## Cu2InAlS4 (space group I-42m, #121), -1.5% uniaxial strain along [001]
PET-OMAD-S (machine-learned potential) results
volume: 19 Å³/atom

## MgTaRu2 (space group P4/mmm, #123)
HSE06 results
volume: 15 Å³/atom

## KMg2Cd2P3 (space group R-3m, #166)
r2SCAN+rVV10 results
volume: 23 Å³/atom

## RuTi2 (space group I4/mmm)
PBEsol results
volume: 15 Å³/atom

## RuPdAs (space group P4/nmm)
HISS results
volume: 15 Å³/atom

## Zr2W3N5 (space group P-6m2)
SCAN results
volume: 11 Å³/atom

## PbSn2Se3 (space group P-3m1, #164)
r²SCAN results
volume: 28 Å³/atom

## AgZnAsO4 (space group I-4, #82)
MACE-MPA-0 (machine-learned potential) results
volume: 16 Å³/atom

## Hg2SnSiAs4 (space group I-4, #82), +1% biaxial strain in the (001) plane
r2SCAN+rVV10 results
volume: 26 Å³/atom

## Ti2Mo (space group I4/mmm, #139)
r²SCAN results
volume: 16 Å³/atom

## Al7P5Sb2 (space group R3m)
r²SCAN results
volume: 23 Å³/atom

## pentacopper silicide (Cu5Si) (space group P-62m, #189)
PET-OMat-S (machine-learned potential) results
volume: 12 Å³/atom

## Mg5CdTeS2Se3 (space group Pmm2, #25)
r²SCAN results
volume: 21 Å³/atom

## Rh3Ir (space group Pm-3m, #221), -3% uniaxial strain along [001]
PBEsol results
volume: 13 Å³/atom

## CaZnSi (space group P63/mmc, #194)
MACE-MPA-0 (machine-learned potential) results
volume: 21 Å³/atom

## alpha-dimagnesium tricarbide
r2SCAN+D3(BJ)-ATM results
volume: 12 Å³/atom

## monoclinic scandium oxide fluoride (space group P21/c, #14)
HSE06 results
volume: 11 Å³/atom
observed: volume = 11.46 Å³/atom (diffraction)

## KRbLaYTe4 (space group P2/m)
r²SCAN results
volume: 39 Å³/atom

## Ta4NbW (space group C2/m, #12), -1.6% biaxial strain in the (010) plane
PBEsol results
volume: 17 Å³/atom

## Pd2HfGe2 (space group I4/mmm, #139)
r²SCAN results
volume: 17 Å³/atom

## AlB2-type TaB2 (space group P6/mmm)
PBEsol results
volume: 9 Å³/atom
observed: volume = 8.81 Å³/atom (diffraction)

## Ga3AlPAs3 (space group R3m, #160), at 4 GPa
GFN1-xTB (tight binding) results
volume: 22 Å³/atom

## TaGaAl2 (space group I4/mmm, #139)
r2SCAN-L results
volume: 16 Å³/atom

## LaY2NO2 (space group P-3m1, #164)
LDA results
volume: 14 Å³/atom

## CoAuBi3 (space group P21/m, #11), +2% biaxial strain in the (001) plane
PET-OMat-S (machine-learned potential) results
volume: 26 Å³/atom

## SiCl3 (space group R-3, #148)
optB88-vdW results
volume: 28 Å³/atom

## Lu3NbO7 (space group Cmcm, #63)
r²SCAN results
volume: 12 Å³/atom

## ZnCuTeF (space group P4/nmm)
PBEsol results
volume: 16 Å³/atom

## Ru2RhNiAl4 (space group Pmm2, #25), -2% uniaxial strain along [100]
MACE-MPA-0 (machine-learned potential) results
volume: 13 Å³/atom

## TiV2C2 (space group R-3m, #166)
r2SCAN+rVV10+SOC results
volume: 11 Å³/atom

## LiCd2GaS4 (space group I-42m), +1.5% biaxial strain in the (001) plane
PBEsol results
volume: 22 Å³/atom

## Cd2Pb2AsP2Sb (space group C2, #5)
SCAN+rVV10 results
volume: 29 Å³/atom